Calculated properties

NiWO4 (space group Cmmm); DFT (r2SCAN); volume: 11 Å³ per atom [experimental value: NiWO4 (P2/c): volume 10.65 Å³/atom (diffraction)]